Relaxed structures from a DFT study of Re on Zr's site in ZrSiO4 (I41/amd)

They can include metastable forms and reference structures, such as a clean host or a free molecule. Learned potentials proposed many of the starting structures, and made any amorphous part.

A periodic cell (O168ReSi42Zr41, charge +1, atomic moments summing to 1.9 μB), relaxed in r2SCAN:
252
Lattice="-13.2452 0 5.988 -6.6226 -13.2452 0 3.3113 3.3113 14.9701" pbc="T T T"
O -4.656 -8.28 0.348
Si -3.312 -4.971 0.742
O -6.621 -12.787 1.158
O -6.622 -10.367 1.171
O -9.934 -12.809 1.824
O -3.324 -6.199 1.811
O -3.307 -3.758 1.823
Si -6.622 -5.067 2.218
Zr -3.311 -1.662 2.24
Si -6.623 -11.603 2.261
O -7.796 -8.309 2.604
O -5.457 -8.308 2.603
O -5.403 -1.678 2.663
O -1.217 -1.655 2.666
O -12.026 -11.59 3.318
O -7.846 -11.59 3.314
O -7.839 -5.036 3.298
O -5.405 -5.035 3.297
Zr -9.941 -11.603 3.742
Zr -9.93 -4.964 3.737
Zr -3.313 -4.965 3.735
Si -6.622 -1.672 3.736
Si -6.627 -8.301 3.762
O -9.915 -9.494 4.158
O -9.915 -7.073 4.154
O -3.339 -7.073 4.153
O -9.928 -2.879 4.167
O -3.315 -2.879 4.16
O -3.314 -0.443 4.162
O -13.27 -9.503 4.818
O -6.628 -9.519 4.804
O -13.268 -7.071 4.818
O -6.627 -7.077 4.798
O -6.623 -2.894 4.804
O -6.622 -0.45 4.807
O 0.001 -0.443 4.812
Zr -13.25 -11.604 5.238
Zr -6.623 -11.616 5.249
Si -9.935 -8.283 5.244
Zr -13.246 -4.97 5.236
Zr -6.621 -4.967 5.225
Si -9.933 -1.659 5.239
Si -3.312 -1.662 5.237
O -17.789 -11.587 5.671
O -15.346 -11.593 5.661
O -11.156 -11.582 5.655
O -8.718 -11.59 5.656
O -11.151 -4.98 5.657
O -8.711 -4.973 5.652
O -4.532 -4.969 5.653
O -2.094 -4.975 5.654
O -15.434 -8.277 6.327
O -11.166 -8.281 6.299
O -8.713 -8.282 6.311
O -4.544 -8.284 6.31
O -11.155 -1.656 6.309
O -8.713 -1.659 6.309
O -4.534 -1.663 6.306
O -2.09 -1.661 6.307
Si -16.562 -11.591 6.737
Si -9.937 -11.588 6.731
Zr -13.258 -8.284 6.719
Si -9.93 -4.972 6.729
Si -3.312 -4.968 6.731
Zr -13.243 -1.668 6.741
Zr -6.622 -1.664 6.736
Zr -6.626 -8.285 6.759
O -6.621 -6.192 7.15
O -13.258 -10.37 7.154
O -6.625 -10.379 7.158
O -13.252 -6.197 7.155
O -13.242 -3.755 7.159
O -6.622 -3.755 7.151
O -6.626 0.435 7.153
O 0.001 0.431 7.162
O -16.577 -10.363 7.803
O -9.935 -10.367 7.802
O -9.929 -6.192 7.802
O -3.315 -6.189 7.802
O -9.932 -3.751 7.801
O -3.311 -3.751 7.808
O -9.935 0.437 7.81
O -3.313 0.434 7.795
Si -13.249 -11.591 8.228
Zr -16.519 -8.278 8.247
Zr -9.939 -8.279 8.235
Zr -3.308 -8.28 8.235
Si -13.245 -4.977 8.231
Si -6.621 -4.972 8.227
Zr -9.93 -1.661 8.228
Zr -3.311 -1.657 8.229
Si 0.002 1.65 8.238
O -12.032 -8.281 8.641
O -14.462 -8.284 8.651
O -7.84 -8.282 8.662
O -5.406 -8.281 8.661
O -12.027 -1.654 8.651
O -7.842 -1.666 8.653
O -5.404 -1.663 8.652
O -1.216 -1.665 8.657
O -18.646 -11.589 9.305
O -14.472 -11.584 9.297
O -12.029 -11.59 9.299
O -14.468 -4.981 9.299
O -12.024 -4.975 9.303
O -7.839 -4.973 9.301
O -5.402 -4.972 9.304
O -1.219 1.655 9.307
O 1.223 1.655 9.307
Zr -16.551 -11.602 9.732
Zr -9.936 -11.59 9.722
Si -13.237 -8.283 9.728
Si -6.622 -8.281 9.74
Zr -9.929 -4.969 9.726
Zr -3.31 -4.971 9.732
Si -13.244 -1.663 9.728
Si -6.623 -1.66 9.728
Si 0.005 -1.663 9.731
O -16.584 -9.493 10.144
O -3.311 -7.064 10.136
O -9.931 -2.879 10.149
O -3.311 -0.433 10.12
O -9.936 -9.494 10.151
O -9.934 -7.059 10.152
O -3.31 -2.879 10.174
O -9.934 -0.442 10.154
O -13.245 -9.502 10.798
O -6.61 -9.499 10.814
O -13.245 -7.063 10.796
O -6.626 -7.061 10.813
O -13.244 -2.883 10.798
O -6.615 -2.878 10.806
O -6.64 -0.435 10.792
O 0.019 -0.438 10.797
Si -16.566 -8.283 11.232
Si -9.933 -8.278 11.228
Si -3.31 -8.264 11.226
Zr -13.241 -4.973 11.226
Zr -6.609 -4.969 11.23
Si -9.93 -1.663 11.227
Si -3.309 -1.63 11.218
Zr -6.62 1.65 11.224
Zr 0.001 1.648 11.229
O -15.341 -11.582 11.648
O -4.528 1.656 11.65
O -17.777 -11.592 11.653
O -11.14 -4.971 11.654
O -8.694 -4.97 11.657
O -4.525 -5.027 11.657
O -2.095 -5.028 11.66
O -2.09 1.659 11.651
O 2.095 1.654 11.655
O -15.341 -8.281 12.293
O -11.151 -8.277 12.303
O -8.712 -8.278 12.301
O -4.516 -8.233 12.321
O -11.15 -1.664 12.3
O -8.71 -1.665 12.3
O -4.542 -1.571 12.271
O -2.076 -1.572 12.27
Zr -13.242 -8.283 12.723
Zr -6.628 -8.282 12.731
Si -9.917 -4.972 12.723
Si -3.311 -4.901 12.732
Zr -13.243 -1.668 12.728
Zr -6.611 -1.65 12.726
Zr -0.007 -1.649 12.726
Si -9.933 1.655 12.728
Si -3.309 1.664 12.725
O -13.244 -6.192 13.147
O -13.244 -3.756 13.146
O -6.629 0.438 13.145
O 0.01 0.439 13.149
O -13.243 -10.371 13.151
O -6.613 -10.367 13.158
O -6.569 -6.193 13.173
O -6.551 -3.749 13.165
O -3.31 -3.584 13.614
O -16.558 -10.371 13.803
O -9.929 -10.366 13.802
O -9.908 -6.186 13.806
O -9.91 -3.758 13.806
O -9.929 0.433 13.798
O -3.308 0.456 13.811
O -3.312 -6.024 13.961
Zr -9.932 -8.288 14.228
Zr -3.31 -8.297 14.21
Si -13.239 -4.974 14.221
Si -6.53 -4.969 14.231
Zr -9.928 -1.659 14.221
Zr -3.309 -1.642 14.189
Si -6.622 1.653 14.223
Si 0.005 1.654 14.225
O -14.463 -8.28 14.647
O -7.833 -8.278 14.648
O -12.02 -1.671 14.646
O -7.84 -1.665 14.647
O -5.399 -1.65 14.643
O -1.218 -1.65 14.641
O -12.023 -8.28 14.652
O -5.387 -8.273 14.658
O -14.457 -4.972 15.299
O -12.016 -4.974 15.292
O -7.747 -4.968 15.315
O -5.28 -4.97 15.321
O -5.402 1.647 15.297
O -1.215 1.647 15.298
O -7.839 1.651 15.299
O 1.225 1.655 15.298
Si -13.244 -8.281 15.722
Si -6.616 -8.279 15.722
Zr -9.931 -4.974 15.705
Si -6.617 -1.661 15.715
Zr -9.931 1.648 15.724
Zr -3.309 1.628 15.723
Re -3.314 -5.076 15.855
O -9.931 -9.513 16.147
O -9.925 -7.064 16.145
O -3.311 -2.996 16.101
O -9.924 -2.89 16.146
O -3.31 -0.517 16.137
O -9.93 -0.445 16.146
O -16.554 -9.5 16.162
O -13.254 -9.5 16.798
O -13.239 -7.064 16.8
O -6.606 -7.053 16.791
O -13.247 -2.881 16.798
O -6.608 -2.889 16.784
O -6.622 -0.449 16.798
Si -9.933 -8.289 17.213
Zr -13.258 -4.972 17.22
Zr -6.669 -4.967 17.233
Si -9.932 -1.667 17.217
Zr -6.621 1.649 17.213
O -11.17 -4.975 17.639
O -8.73 -4.976 17.643
O -8.71 1.649 17.646
O -4.529 1.634 17.634
O -11.152 -8.284 18.289
O -15.348 -8.234 18.307
O -11.151 -1.666 18.291
O -8.711 -1.673 18.29
Zr -13.239 -8.284 18.715
Si -9.96 -4.976 18.713
Si -9.932 1.651 18.714
O -6.627 2.873 19.137
O -13.297 -6.195 19.159
O -13.314 -3.749 19.151
O -9.932 0.437 19.792
O -9.931 2.879 19.783
Si -13.341 -4.969 20.216
O -12.022 -1.663 20.634

A periodic cell (O168ReSi42Zr41, charge -1, atomic moments summing to 1.9 μB), relaxed in r2SCAN:
252
Lattice="-13.2452 0 5.988 -6.6226 -13.2452 0 3.3113 3.3113 14.9701" pbc="T T T"
O -4.592 -8.284 0.36
Si -3.313 -4.967 0.746
O -6.623 -10.386 1.147
Re -6.627 -8.302 1.131
O -6.621 -12.817 1.19
O -9.931 -12.81 1.821
O -3.308 -6.182 1.826
O -3.312 -3.748 1.822
Si -6.623 -11.585 2.241
Si -6.622 -4.999 2.236
Zr -3.31 -1.657 2.243
O -5.399 -1.657 2.672
O -1.22 -1.657 2.671
O -7.895 -8.246 2.793
O -5.358 -8.247 2.792
O -12.028 -11.593 3.316
O -7.838 -11.579 3.326
O -7.836 -4.993 3.326
O -5.407 -4.994 3.325
Zr -9.933 -11.588 3.741
Zr -9.93 -4.971 3.742
Zr -3.314 -4.971 3.742
Si -6.621 -1.657 3.739
Si -6.627 -8.273 3.82
O -9.958 -9.501 4.177
O -9.97 -7.054 4.181
O -3.283 -7.055 4.18
O -9.931 -2.879 4.168
O -3.31 -2.876 4.167
O -3.309 -0.435 4.168
O -13.253 -9.495 4.813
O -13.252 -7.059 4.814
O -6.621 -2.874 4.814
O -6.622 -0.437 4.813
O 0.002 -0.44 4.814
O -6.626 -9.506 4.856
O -6.626 -7.057 4.875
Zr -13.249 -11.588 5.234
Zr -6.623 -11.599 5.246
Si -9.952 -8.278 5.245
Zr -13.249 -4.959 5.237
Zr -6.62 -4.96 5.247
Si -9.93 -1.657 5.237
Si -3.31 -1.656 5.238
O -17.769 -11.604 5.654
O -15.333 -11.586 5.668
O -11.158 -11.588 5.664
O -8.716 -11.587 5.665
O -11.156 -4.962 5.668
O -8.714 -4.966 5.668
O -4.527 -4.964 5.668
O -2.087 -4.961 5.666
O -15.379 -8.277 6.304
O -11.168 -8.28 6.322
O -8.727 -8.279 6.315
O -4.53 -8.282 6.314
O -11.147 -1.658 6.313
O -8.711 -1.656 6.31
O -4.53 -1.655 6.31
O -2.088 -1.656 6.309
Si -16.56 -11.59 6.733
Si -9.937 -11.587 6.734
Zr -13.269 -8.274 6.726
Si -9.935 -4.966 6.737
Si -3.306 -4.965 6.74
Zr -6.621 -1.653 6.735
Zr -13.244 -1.634 6.727
Zr -6.627 -8.276 6.771
O -13.25 -10.366 7.158
O -6.627 -10.375 7.172
O -13.247 -6.185 7.162
O -6.629 -6.182 7.176
O -13.242 -3.741 7.161
O -6.628 -3.743 7.159
O -6.623 0.439 7.159
O 0.001 0.431 7.161
O -16.562 -10.377 7.814
O -9.937 -10.369 7.808
O -9.936 -6.186 7.81
O -3.309 -6.189 7.805
O -9.932 -3.747 7.811
O -3.308 -3.743 7.807
O -9.933 0.435 7.808
O -3.314 0.436 7.8
Si -13.248 -11.585 8.231
Zr -16.555 -8.277 8.226
Zr -9.944 -8.278 8.234
Zr -3.308 -8.279 8.234
Si -13.243 -4.961 8.231
Si -6.625 -4.958 8.238
Zr -9.933 -1.654 8.232
Zr -3.309 -1.657 8.233
Si -0.001 1.648 8.237
O -14.466 -8.28 8.647
O -12.031 -8.278 8.656
O -7.848 -8.277 8.663
O -5.41 -8.281 8.663
O -12.021 -1.657 8.659
O -7.843 -1.657 8.653
O -5.407 -1.653 8.654
O -1.213 -1.657 8.653
O -18.652 -11.579 9.313
O -14.467 -11.586 9.302
O -12.027 -11.585 9.301
O -14.461 -4.963 9.306
O -12.022 -4.966 9.305
O -7.844 -4.957 9.309
O -5.402 -4.956 9.298
O -1.222 1.647 9.305
O 1.22 1.65 9.305
Zr -16.56 -11.588 9.729
Si -13.25 -8.279 9.726
Si -6.629 -8.28 9.738
Zr -9.925 -4.966 9.734
Zr -3.307 -4.968 9.734
Si -13.243 -1.658 9.726
Si -6.625 -1.654 9.728
Si 0.006 -1.658 9.728
Zr -3.312 1.653 9.728
O -3.311 -7.076 10.141
O -3.313 -0.43 10.125
O -16.541 -9.501 10.163
O -9.936 -9.497 10.153
O -9.934 -7.059 10.155
O -9.93 -2.875 10.154
O -3.31 -2.861 10.152
O -9.931 -0.436 10.154
O -13.25 -9.498 10.799
O -6.638 -9.505 10.799
O -13.249 -7.06 10.797
O -6.631 -7.058 10.804
O -13.24 -2.877 10.8
O -6.625 -2.871 10.802
O -6.64 -0.428 10.79
O 0.019 -0.433 10.792
Si -16.55 -8.279 11.232
Si -9.93 -8.28 11.227
Si -3.311 -8.294 11.219
Zr -13.242 -4.968 11.224
Zr -6.594 -4.965 11.232
Si -9.927 -1.655 11.227
Si -3.31 -1.635 11.221
Zr -6.623 1.652 11.225
Zr -0.001 1.651 11.231
O -15.338 -11.592 11.649
O -4.525 -4.982 11.603
O -2.092 -4.982 11.6
O -4.532 1.65 11.649
O -2.096 1.648 11.648
O 2.094 1.662 11.649
O -17.777 -11.596 11.654
O -11.144 -4.969 11.651
O -8.702 -4.968 11.653
O -15.333 -8.283 12.307
O -11.153 -8.28 12.295
O -8.711 -8.28 12.299
O -4.545 -8.327 12.268
O -11.15 -1.658 12.296
O -8.709 -1.659 12.299
O -4.55 -1.58 12.261
O -2.071 -1.579 12.262
Zr -13.243 -8.279 12.724
Zr -6.61 -8.275 12.727
Si -9.921 -4.972 12.722
Si -3.308 -4.965 12.71
Zr -13.242 -1.662 12.723
Zr -6.606 -1.658 12.723
Zr -0.013 -1.66 12.723
Si -3.312 1.64 12.727
Si -9.933 1.651 12.723
O -13.243 -10.371 13.147
O -6.631 -10.372 13.147
O -13.233 -6.187 13.141
O -13.231 -3.751 13.142
O -6.634 0.439 13.141
O 0.011 0.437 13.145
O -6.585 -6.184 13.154
O -6.58 -3.751 13.152
O -3.308 -6.267 13.636
O -3.308 -3.622 13.566
O -16.557 -10.374 13.791
O -9.935 -10.374 13.79
O -9.923 -6.191 13.795
O -9.924 -3.752 13.795
O -9.932 0.431 13.794
O -3.312 0.433 13.808
Zr -9.929 -8.29 14.221
Zr -3.31 -8.217 14.204
Si -13.232 -4.97 14.217
Si -6.545 -4.968 14.239
Zr -9.927 -1.66 14.22
Zr -3.309 -1.717 14.204
Si -6.624 1.653 14.218
Si 0.001 1.654 14.219
O -14.458 -8.28 14.644
O -12.022 -8.278 14.64
O -7.843 -8.275 14.649
O -5.408 -8.29 14.637
O -12.021 -1.662 14.64
O -7.844 -1.659 14.648
O -5.409 -1.645 14.635
O -1.211 -1.646 14.636
O -14.456 -4.967 15.277
O -12.012 -4.97 15.287
O -7.803 -4.966 15.287
O -5.344 -4.972 15.331
O -7.844 1.653 15.29
O -5.406 1.651 15.291
O -1.217 1.654 15.294
O 1.219 1.654 15.294
Si -13.238 -8.281 15.717
Si -6.618 -8.279 15.716
Zr -9.921 -4.973 15.711
Si -6.618 -1.656 15.715
Zr -3.311 1.624 15.712
Zr -9.934 1.653 15.718
O -16.555 -9.507 16.122
O -9.936 -9.508 16.141
O -9.932 -7.065 16.141
O -9.93 -2.88 16.142
O -3.312 -2.89 16.114
O -9.935 -0.441 16.142
O -3.309 -0.447 16.162
O -13.231 -9.504 16.783
O -13.235 -7.062 16.788
O -6.619 -7.065 16.797
O -13.24 -2.876 16.787
O -6.623 -2.87 16.796
O -6.62 -0.437 16.791
Si -9.936 -8.288 17.212
Zr -13.265 -4.969 17.214
Zr -6.634 -4.966 17.211
Si -9.935 -1.66 17.216
Zr -6.621 1.654 17.214
O -11.162 -4.968 17.637
O -8.723 -4.969 17.633
O -8.713 1.656 17.639
O -4.53 1.65 17.639
O -15.322 -8.326 18.256
O -11.155 -8.281 18.288
O -11.156 -1.66 18.287
O -8.715 -1.656 18.289
Zr -13.256 -8.275 18.712
Si -9.946 -4.965 18.707
Si -9.933 1.669 18.715
O -13.282 -6.186 19.141
O -13.288 -3.752 19.139
O -6.613 2.871 19.133
O -9.934 0.439 19.781
O -9.931 2.879 19.792
Si -13.326 -4.968 20.225
O -12.021 -1.658 20.637

A periodic cell (O168ReSi42Zr41, charge -3), relaxed in r2SCAN with forces of up to 0.17 eV/Å left:
252
Lattice="-13.2452 0 5.988 -6.6226 -13.2452 0 3.3113 3.3113 14.9701" pbc="T T T"
O -4.493 -8.383 0.347
Si -3.308 -4.971 0.746
O -6.639 -12.864 1.27
O -6.466 -10.391 1.334
O -9.929 -12.82 1.82
O -3.308 -6.184 1.822
O -3.315 -3.75 1.82
Si -6.623 -4.983 2.224
Zr -3.309 -1.658 2.244
Si -6.597 -11.633 2.305
O -1.234 -1.678 2.689
O -5.402 -1.636 2.674
O -5.319 -8.264 2.807
O -7.958 -8.289 2.856
O -12.042 -11.607 3.321
O -7.841 -4.976 3.318
O -5.409 -4.968 3.321
O -7.837 -11.6 3.366
Zr -9.934 -11.583 3.746
Si -6.624 -8.287 3.72
Zr -9.933 -4.985 3.736
Zr -3.322 -4.981 3.733
Si -6.624 -1.65 3.739
O -10 -9.518 4.198
O -9.996 -7.04 4.193
O -3.27 -7.042 4.198
O -9.936 -2.88 4.163
O -3.32 -2.882 4.17
O -3.316 -0.438 4.172
O -13.236 -9.492 4.805
O -6.604 -9.504 4.839
O -13.228 -7.05 4.808
O -6.62 -7.067 4.832
O -6.624 -2.873 4.806
O -0.012 -0.452 4.833
O -6.625 -0.435 4.82
Zr -13.251 -11.581 5.233
Si -9.962 -8.278 5.236
Zr -13.246 -4.951 5.237
Zr -6.631 -4.987 5.213
Si -9.937 -1.662 5.237
Si -3.315 -1.66 5.237
Zr -6.62 -11.582 5.257
O -17.733 -11.594 5.656
O -15.314 -11.593 5.679
O -11.163 -11.602 5.672
O -8.719 -11.59 5.682
O -8.722 -4.965 5.659
O -4.537 -4.967 5.661
O -2.087 -4.954 5.661
O -11.16 -4.948 5.668
O -15.324 -8.262 6.279
O -11.168 -8.274 6.332
O -8.734 -8.282 6.303
O -4.522 -8.276 6.32
O -11.141 -1.678 6.323
O -8.711 -1.656 6.303
O -4.534 -1.655 6.311
O -2.094 -1.658 6.311
Si -16.543 -11.594 6.745
Si -9.943 -11.587 6.74
Zr -13.271 -8.267 6.737
Zr -6.63 -8.282 6.706
Si -9.938 -4.962 6.733
Si -3.313 -4.965 6.722
Zr -6.629 -1.657 6.727
Zr -13.249 -1.6 6.705
O -6.651 -6.192 7.141
O -6.648 -3.746 7.138
O -13.243 -10.367 7.163
O -6.633 -10.372 7.174
O -13.243 -6.176 7.163
O -13.247 -3.733 7.152
O -6.617 0.434 7.166
O 0.008 0.433 7.171
O -16.526 -10.4 7.846
O -9.943 -10.368 7.813
O -9.943 -6.182 7.805
O -3.305 -6.185 7.79
O -9.928 -3.747 7.811
O -3.312 -3.741 7.788
O -9.93 0.423 7.812
O -3.318 0.44 7.812
Si -13.243 -11.588 8.233
Zr -16.639 -8.292 8.227
Zr -9.947 -8.273 8.223
Zr -3.316 -8.275 8.243
Si -6.647 -4.969 8.203
Si -13.249 -4.947 8.224
Zr -9.946 -1.653 8.233
Zr -3.308 -1.646 8.232
Si 0 1.654 8.242
O -14.479 -8.28 8.647
O -7.856 -8.269 8.638
O -5.412 -8.303 8.648
O -7.847 -1.649 8.645
O -1.21 -1.641 8.645
O -12.034 -8.274 8.669
O -12.018 -1.668 8.679
O -5.406 -1.661 8.658
O -5.415 -4.973 9.241
O -14.454 -11.599 9.315
O -12.021 -11.582 9.305
O -14.464 -4.955 9.302
O -12.029 -4.958 9.302
O -7.854 -4.965 9.289
O -1.224 1.641 9.305
O 1.222 1.662 9.31
O -18.635 -11.669 9.388
Zr -16.554 -11.585 9.747
Zr -9.932 -11.582 9.735
Si -13.269 -8.279 9.723
Si -6.638 -8.286 9.714
Zr -9.938 -4.963 9.728
Zr -3.319 -4.948 9.692
Si -13.25 -1.66 9.732
Si 0.002 -1.651 9.727
Si -6.633 -1.649 9.722
O -3.367 -7.049 10.148
O -3.256 -2.832 10.107
O -3.311 -0.415 10.149
O -16.521 -9.514 10.19
O -9.936 -9.494 10.153
O -9.935 -7.054 10.154
O -9.934 -2.874 10.158
O -9.915 -0.437 10.164
O -13.255 -9.496 10.803
O -6.689 -9.514 10.772
O -13.259 -7.059 10.8
O -6.62 -7.055 10.768
O -13.242 -2.882 10.807
O -6.665 -2.867 10.789
O -6.628 -0.429 10.792
O 0.004 -0.431 10.797
Si -16.548 -8.276 11.233
Si -9.93 -8.275 11.227
Si -3.333 -8.273 11.237
Zr -13.25 -4.968 11.22
Zr -6.616 -4.962 11.196
Si -9.925 -1.656 11.232
Si -3.305 -1.642 11.22
Zr -6.623 1.654 11.228
Zr 0.003 1.663 11.234
O -4.533 -4.718 11.467
O -2.101 -4.983 11.605
O -8.728 -4.941 11.631
O -17.769 -11.592 11.685
O -15.328 -11.598 11.667
O -11.16 -4.969 11.651
O -2.097 1.646 11.654
O -4.533 1.658 11.654
O 2.095 1.682 11.652
O -4.612 -8.441 12.19
O -15.332 -8.279 12.315
O -11.157 -8.275 12.292
O -8.715 -8.281 12.298
O -11.149 -1.653 12.3
O -8.71 -1.656 12.306
O -4.547 -1.636 12.256
O -2.084 -1.647 12.283
Si -3.366 -4.909 12.622
Zr -13.248 -8.278 12.725
Zr -6.59 -8.279 12.716
Si -9.932 -4.963 12.719
Zr -13.242 -1.654 12.719
Zr -6.605 -1.668 12.724
Zr -0.011 -1.662 12.728
Si -3.314 1.642 12.732
Si -9.923 1.655 12.741
O -6.647 -10.377 13.147
O -13.233 -6.184 13.143
O -6.716 -6.182 13.079
O -6.582 -3.757 13.143
O -13.234 -3.745 13.146
O -6.629 0.438 13.142
O 0.007 0.436 13.143
O -13.247 -10.369 13.153
O -3.986 -6.247 13.296
O -3.415 -3.688 13.692
O -16.544 -10.369 13.808
O -9.94 -10.369 13.789
O -9.931 -6.187 13.787
O -9.937 -3.742 13.789
O -9.924 0.436 13.811
O -3.32 0.432 13.807
Zr -9.926 -8.28 14.218
Si -13.227 -4.966 14.218
Si -6.601 -5.005 14.202
Zr -9.929 -1.655 14.225
Si -6.625 1.651 14.22
Si -0.007 1.653 14.221
Zr -3.306 -7.921 14.318
Zr -3.315 -1.71 14.276
O -14.461 -8.26 14.64
O -12.026 -8.289 14.643
O -12.021 -1.654 14.645
O -5.427 -1.617 14.628
O -1.198 -1.635 14.63
O -7.861 -8.289 14.66
O -5.428 -8.236 14.652
O -7.852 -1.663 14.65
Re -3.252 -5.393 15.072
O -5.399 -5.119 15.278
O -14.454 -4.965 15.277
O -12.01 -4.965 15.29
O -7.838 -4.953 15.26
O -7.843 1.646 15.293
O 1.204 1.642 15.297
O -5.411 1.661 15.296
O -1.228 1.654 15.291
Si -13.246 -8.277 15.717
Si -6.633 -8.279 15.724
Zr -9.9 -4.965 15.724
Si -6.625 -1.655 15.716
Zr -3.314 1.647 15.716
Zr -9.929 1.671 15.737
O -16.49 -9.485 16.128
O -9.948 -9.497 16.141
O -9.941 -7.059 16.144
O -9.934 -2.866 16.137
O -3.295 -2.821 16.086
O -9.939 -0.429 16.149
O -3.321 -0.385 16.188
O -13.268 -9.496 16.789
O -13.231 -7.053 16.775
O -6.658 -7.088 16.826
O -13.246 -2.874 16.781
O -6.612 -2.874 16.783
O -6.631 -0.434 16.789
Si -9.949 -8.281 17.216
Zr -13.243 -4.971 17.212
Zr -6.531 -4.984 17.191
Si -9.938 -1.652 17.216
Zr -6.629 1.655 17.22
O -8.702 -4.964 17.62
O -11.144 -4.949 17.638
O -8.718 1.668 17.641
O -4.539 1.676 17.647
O -11.169 -8.28 18.287
O -15.351 -8.17 18.28
O -11.161 -1.665 18.282
O -8.716 -1.653 18.282
Zr -13.285 -8.278 18.723
Si -9.912 -4.957 18.702
Si -9.934 1.695 18.733
O -13.21 -6.189 19.107
O -13.283 -3.756 19.132
O -6.627 2.868 19.135
O -9.944 0.424 19.755
O -9.91 2.871 19.828
Si -13.255 -4.988 20.201
O -12.018 -1.665 20.635
